DFT results

Ga5AlP2As4 [R3], +3.6% uniaxial strain along [1-100] | DFT-HSE06 (remark: without LO-TO splitting) | highest-frequency Γ mode without LO–TO splitting 407 cm-1
sodium cadmium phosphide NaCdP [P$\bar{6}$m2] | PET-OMat-S (machine-learned potential) (remark: without LO-TO splitting) | highest-frequency Γ mode without LO–TO splitting 280 cm-1
CaPbSeO6 [P312] | DFT-PBEsol (remark: without LO-TO splitting) | highest-frequency Γ mode without LO–TO splitting 649 cm-1
Y2H2SeS3 [Pm], -0.75% uniaxial strain along [010] | r2SCAN+D3(BJ) (remark: without LO-TO splitting) | highest-frequency Γ mode without LO–TO splitting 2643 cm-1
CuC$_2$N$_3$ [Cmcm], ε$_{biax}$ = +1% in the (010) plane | rVV10 (remark: doubtful: it relaxed to a cell whose proportions differ from the given one's by over 8%; without LO-TO splitting) | highest-frequency Γ mode without LO–TO splitting 2361 cm-1; vs lab value: unstrained CuC2N3 (Cmcm): highest zone-centre phonon = 2294 cm⁻¹ (powder, Raman and infrared spectroscopy)
In$_2$MgGeN$_4$ [I$\bar{4}$2m] | DFT-PBEsol (remark: without LO-TO splitting) | highest-frequency Γ mode without LO–TO splitting 678 cm-1
hexagonal diamond Si, (11$\bar{2}$0) biaxial strain, ε$_∥$ = +2%, ε$_⊥$ = 0 | DFT (LDA) (remark: without LO-TO splitting) | highest-frequency Γ mode without LO–TO splitting 491 cm-1; vs lab value: unstrained Si (4-layer polytype, P63/mmc): highest zone-centre phonon = 516 cm⁻¹ (powder, Raman at room temperature)
intermetallic La$_2$Ir$_2$Ni [Immm], ε$_{biax}$ = +4.5% in the (001) plane | PET-OMat-S (machine-learned potential) (remark: without LO-TO splitting) | highest-frequency Γ mode without LO–TO splitting 167 cm-1
Ti$_2$Hf$_2$CN$_3$ [P3m1] | DFT-PBEsol (remark: without LO-TO splitting) | highest-frequency Γ mode without LO–TO splitting 713 cm-1
LiPbSeI [R3m] | DFT-PBEsol (remark: without LO-TO splitting) | highest-frequency Γ mode without LO–TO splitting 224 cm-1
InSiS$_3$ [P$\bar{3}$1m], ε$_{biax}$ = +1% in the (0001) plane | rVV10 (remark: without LO-TO splitting) | highest-frequency Γ mode without LO–TO splitting 550 cm-1
Ga5N2As2Sb [R3m], +2% biaxial strain in the (0001) plane | BEEF-vdW (remark: doubtful: differences from other cells or methods may come from unequal k-meshes, smearings or other settings; without LO-TO splitting) | highest-frequency Γ mode without LO–TO splitting 564 cm-1
lithium oxide Li$_2$O [Fm$\bar{3}$m] | DFT-PBEsol (remark: without LO-TO splitting) | highest-frequency Γ mode without LO–TO splitting 539 cm-1; vs lab value: highest zone-centre phonon = 520 cm⁻¹ (antifluorite, powder, Raman spectroscopy)
PtSnS$_2$TeSe [C2/m], under uniaxial strain of +2.4% in the [010] direction | r2SCAN+D3(BJ) (remark: without LO-TO splitting) | highest-frequency Γ mode without LO–TO splitting 312 cm-1
ordered In$_{0.2}$Al$_{0.8}$P$_{0.2}$As$_{0.8}$ [R3m], under uniaxial strain of -1.5% in the [0001] direction | DFT-r2SCAN (remark: without LO-TO splitting) | highest-frequency Γ mode without LO–TO splitting 445 cm-1
tin hydride SnH$_4$ [C2/c] | rVV10 (remark: without LO-TO splitting) | highest-frequency Γ mode without LO–TO splitting 1868 cm-1